Simulation summary

Experiment gives PbCl2 (Pnma) a = 7.605 Å (compiled crystal data, on the paper's own axes).
Q: What does GGA-PBE give for orthorhombic PbCl2?
A: The a-axis length is 7.805 Å, the b is 4.580 Å and the cell length c is 9.483 Å.

When NdTe2 (P4/nmm) is measured, a = 4.413, c = 9.026 Å (diffraction).
Task: estimate the PBE0 result for NdTe2 (P4/nmm).
Answer: a-axis length 4.481 Å and cell length c 9.136 Å

Task: estimate the revPBE result for Heusler TiCo2Si.
Answer: Co spin magnetic moment ms 1.04 Bohr magnetons and Ti spin magnetic moment ms 0.02 Bohr magnetons

Experimentally, AlTiCo2 (Fm-3m) has a = 5.847 Å.
Task: estimate the RPBE result for Heusler AlTiCo2 (Fm-3m, No. 225).
Answer: a-axis length 5.879 Å

Task: estimate the revTPSS result for Ce3Pd3Bi4 (I-43d).
Answer: magnetization M 0.00 μB per atom

In experiments on Na2S (Fm-3m), the C44 is 21.3 GPa (antifluorite).
Q: What does RPBE give for antifluorite Na2S?
A: The C33 is 50.1 GPa, the C44 is 16.1 GPa and the C66 is 16.1 GPa.

When Zn3As2 (I41/acd) is measured, the band gap is 1.0 eV.
Q: What does HSE06 hybrid DFT give for Zn3As2 (P42/nmc, No. 137)?
A: The calculated minimum direct band gap is 0.58 eV.

As measured, K2CrO4 (Pnma) has a formation enthalpy of -1404 kJ/mol (orthorhombic, 298.15 K).
Task: estimate the vdW-DF-cx result for K2CrO4 (Pnma).
Answer: enthalpy of formation -2.12 eV per atom